Relaxed structures from a DFT study of Zn on In's site in InN (P63mc)

They can include metastable forms and reference structures, such as a clean host or a free molecule. Learned potentials proposed many of the starting structures, and made any amorphous part.

A periodic cell (In35N36Zn, charge +1, net moment 2 μB), relaxed in DD-RSH-CAM with forces of up to 0.11 eV/Å left:
72
Lattice="10.6423 0 0 5.3212 9.2165 0 0 0 11.4437" pbc="T T T"
In 7.064 2.1 0.015
In 14.214 8.135 0.013
Zn 10.935 2.202 0.087
N 10.659 2.054 2.089
N 3.553 2.054 2.158
N 7.1 2.059 2.169
N 5.333 5.132 2.155
N 8.877 5.132 2.16
N 12.429 5.128 2.157
N 7.105 8.205 2.159
N 10.653 8.202 2.155
N 14.201 8.196 2.167
In 1.767 1.039 2.831
In 8.901 1.047 2.803
In 3.559 4.105 2.845
In 10.648 4.085 2.826
In 8.88 7.177 2.847
In 12.418 7.17 2.849
In 5.325 1.029 2.851
In 7.106 4.114 2.851
In 5.338 7.178 2.852
N 1.791 1.039 5.012
N 5.331 1.037 5.021
N 8.885 1.04 4.993
N 3.563 4.109 5.02
N 7.113 4.115 5.021
N 10.658 4.113 5.006
N 5.342 7.181 5.021
N 8.883 7.182 5.022
N 12.426 7.178 5.02
In 3.555 2.059 5.71
In 7.111 2.06 5.685
In 10.659 2.062 5.686
In 5.335 5.132 5.709
In 8.893 5.131 5.708
In 12.424 5.126 5.707
In 7.111 8.21 5.71
In 10.654 8.206 5.712
In 14.204 8.205 5.683
N 3.546 2.051 7.888
N 7.097 2.055 7.862
N 10.651 2.052 7.862
N 5.329 5.125 7.88
N 8.887 5.119 7.887
N 12.417 5.116 7.886
N 7.105 8.206 7.887
N 10.648 8.195 7.885
N 14.194 8.189 7.86
In 8.883 1.031 8.493
In 1.769 1.035 8.598
In 5.327 1.03 8.56
In 3.554 4.102 8.57
In 7.106 4.103 8.562
In 10.65 4.081 8.598
In 5.329 7.176 8.559
In 8.875 7.168 8.577
In 12.422 7.166 8.562
N 8.701 0.926 10.662
N 5.33 1.034 10.738
N 3.569 4.107 10.743
N 7.112 4.115 10.735
N 5.344 7.176 10.733
N 12.425 7.166 10.738
N 1.74 1.065 10.761
N 10.66 4.04 10.768
N 8.876 7.171 10.751
In 3.544 2.053 11.426
In 5.342 5.132 11.427
In 8.906 5.105 11.433
In 12.42 5.108 11.429
In 7.102 8.227 11.431
In 10.65 8.197 11.428
